With GGA-PBEsol, we obtain for Mn₂La [Fd3̄m] (remark: not the ground state) a density of states within about 0.4 eV of the Fermi level of 1.199 states/eV per atom, a spin polarisation near the Fermi level of -8.28 %, a largest spin moment on one atom of 2.080 μB, a magnetocrystalline anisotropy (positive for an easy axis) of 0.000 meV/atom, a magnetocrystalline anisotropy per volume (positive for an easy axis) of 0.000 MJ/m³ and an orbital moment of the most magnetic element of -0.007 μB.
With LDA, we obtain for AgIn3SbAsSe2 [Pmm2] (1 + 1 superlattice) (remark: doubtful: it includes the strain energy of another functional's geometry) an energy of formation of -0.2 eV per atom.
Calculations on post-perovskite MgGeO3 [Cmcm] with LDA (remark: doubtful: it includes the strain energy of another functional's geometry) yield an energy of formation of -2.5 eV per atom. When MgGeO3 (phase not stated) is measured, the formation enthalpy is -1208.3 kJ/mol (298 K).
Calculations on NiCoW₈ [P4/m] (1/1 superlattice) with optPBE-vdW (remark: doubtful: it includes the strain energy of another functional's geometry) yield an energy of formation of 0.2 eV per atom.
With r²SCAN, we obtain for Ag₂Pd₂Rh₂ZrHf [Pmmm] (2/2 superlattice) a density of 11.62 g/cm³, a mean distance to the nearest neighbour of 2.738 Å, a lattice constant a of 4.031 Å, a lattice constant b of 4.312 Å, a lattice constant c of 14.87 Å and a mean distance from Zr to its 12 nearest neighbours of 2.853 Å.
With PBEsol+D3, we obtain for Zn₂C [Fm3̄m] a bulk modulus of 134 GPa.
With BLYP, we obtain for ZnAuPt₂Sr₂Ba₂ [P3m1] (4/4 superlattice) a calculated band gap of 0.0 eV.
Calculations on TiZrSc₄O₂ [P6̄m2] (1/1 superlattice) with HSE yield a calculated band gap of 0.0 eV.
Calculations on CuIrTi₂Zr₂ [P4/mmm] (1/1 superlattice) with MACE-MPA-0 (machine-learned potential) yield an elastic constant C44 of 66.46 GPa, a highest zone-centre vibration of the computed cell of 247.1 cm⁻¹, a Poisson's ratio (Hill average) of 0.349, a longitudinal speed of sound in a polycrystal of 4.893 km/s, a transverse speed of sound in a polycrystal of 2.354 km/s and an elastic Debye temperature of 304.6 K.
Calculations on ScCsO₂ [R3̄m] with OFR2 yield an energy of formation of -2.7 eV per atom.
Calculations on delafossite copper gallium oxide with GGA-PBEsol (remark: doubtful) yield a hole mass (harmonic mean over directions) of 1.562 m_e.
With AM05, we obtain for RuCo₃Y₂Si₄ [P4̄m2] (remark: doubtful) a largest spin moment on one atom of 0.115 μB.
Calculations on Al₂NbTi [P4/mmm] (3/3 superlattice) with HSE yield an elastic constant C11 of 301.5 GPa, an elastic constant C12 of 46.95 GPa, an elastic constant C13 of 86.41 GPa, an elastic constant C33 of 218.5 GPa and an elastic constant C44 of 121.6 GPa.
With optPBE-vdW, we obtain for TaNbCo [P4/mbm] (1 + 1 superlattice) a density of states within about 0.4 eV of the Fermi level of 0.963 states/eV per atom.
With HSE, we obtain for AuAgK₂Rb₂P₂ [C2] (1/1 superlattice) (remark: doubtful: two programs disagree under PBEsol) a hole mass (harmonic mean over directions) of 1.841 m_e.
Calculations on Ir₅Pd₅Ta₂ [P2/c] (2/2 superlattice) with OFR2 (remark: doubtful: it includes the strain energy of another functional's geometry) yield an energy of formation of -0.3 eV per atom.
Calculations on cubic titanium disulfide [Fd3̄m] with r²SCAN yield a volume of 20 Å³ per atom. As measured, TiS2 (C2/m) has a volume of 39.12 Å³/atom (diffraction).
With r²SCAN, we obtain for CdKTlO₂ [I4mm] a volume of 21 Å³ per atom.
Calculations on Hg₂CuLa [Cmcm] with vdW-DF3-opt2 yield a density of states within about 0.4 eV of the Fermi level of 0.652 states/eV per atom.
Calculations on SnGeSi₆ [I4̄] (3/3 superlattice) with PET-MAD-S 1.6 (machine-learned potential) yield a volume of 22 Å³ per atom.
Calculations on CdKRbO₂ [I4mm] with GGA-PBEsol yield an energy of formation of -1.1 eV per atom.
Calculations on NbRuO4 [Cmmm] (1 + 1 superlattice) with MACE-MPA-0 (machine-learned potential) yield an energy of formation of -1.9 eV per atom.
Calculations on GaZnNi₂Pd₂Hf₂ [P4̄m2] (2/2 superlattice) with HSE yield a density of states within about 0.4 eV of the Fermi level of 0.424 states/eV per atom.
With GAM, we obtain for PbSnIn₄Zn₂Sr₂ [P4mm] (2/2 superlattice) (remark: doubtful: the k-mesh, or the interpolation on it, may be too coarse) a density of states within about 0.4 eV of the Fermi level of 0.342 states/eV per atom.